Formula & Symmetry & System & Functional & Result & lab value \\
\hline
Nb3Sc2Si4 & Cmcm, #63 & - & DFT (r2SCAN) & modulus of rigidity 99 GPa; Young's modulus E 243 GPa & - \\
inverse perovskite InLa3O & - & - & r2SCAN+rVV10 & modulus of rigidity 41 GPa; Young's modulus E 105 GPa & - \\
AgCuGaBS4 & I-4 & P on S's site & r2SCAN+rVV10 & room-temperature linewidth of the acceptor emission band 0.20 eV & - \\
BaFeO4 & Pnma & compare: mixture & DFT-LDA & DFT-LDA atomic volume 14.00 Å^3/atom; formation energy in the local density approximation -2.019 eV/atom; largest atomic magnetic moment in the local density approximation 1.11 μ_B & volume = 15.08 Å³/atom (diffraction) \\